First-principles data

- Te2O3F2 (P-1): rVV10 (remark: without LO-TO splitting) top optical phonon 661 cm-1
- TiSTe (#164), -3% (0001) biaxial strain: LDA (remark: without LO-TO splitting) top optical phonon 395 cm-1
- C2F6O3 (#2), under 4.5 GPa pressure: rVV10 (remark: without LO-TO splitting) top optical phonon 1212 cm-1
- Ba2RuZnN (#123): PBEsol (remark: without LO-TO splitting) top optical phonon 687 cm-1
- RbAlTe2 (#15): r2SCAN+D3(BJ) (remark: without LO-TO splitting) top optical phonon 361 cm-1
- NbWSiC3 (#156): PBEsol (remark: without LO-TO splitting) top optical phonon 740 cm-1
- Al5AsSb4 (R3m), +1.5% shear strain between [0001] and [11-20]: PBEsol (remark: without LO-TO splitting) top optical phonon 353 cm-1
- SrCo2In2 (I4/mmm), on the lattice of SrIr2In2: PET-OMat-S (machine-learned potential) (remark: without LO-TO splitting) top optical phonon 206 cm-1
- CaGeP2O8 (#12): PBEsol (remark: without LO-TO splitting) top optical phonon 1180 cm-1
- Fe6ZnGe (#123), -1.6% (001) biaxial strain: SevenNet-0 (machine-learned potential) (remark: without LO-TO splitting) top optical phonon 226 cm-1
- CdSc3N (Pm-3m): r2SCAN (remark: without LO-TO splitting) top optical phonon 436 cm-1
- TaNO (I41md): r2SCAN (remark: without LO-TO splitting) top optical phonon 797 cm-1; vs measured: TaNO (P21/c): highest zone-centre phonon 835 cm⁻¹ (powder, Raman at ambient conditions)
- SnGe3Si8 (#156): r2SCAN (remark: without LO-TO splitting) top optical phonon 485 cm-1
- RbPCl3F (#1), using the RbAsCl3F cell parameters: PBEsol (remark: without LO-TO splitting) top optical phonon 765 cm-1
- BSi2As (I-42d), +1.5% biaxial strain in the (001) plane, other dimensions held: PET-MAD-S 1.6+D3(BJ) (machine-learned potential) (remark: without LO-TO splitting) top optical phonon 718 cm-1
- RbNaS (#216): LDA (remark: without LO-TO splitting) top optical phonon 190 cm-1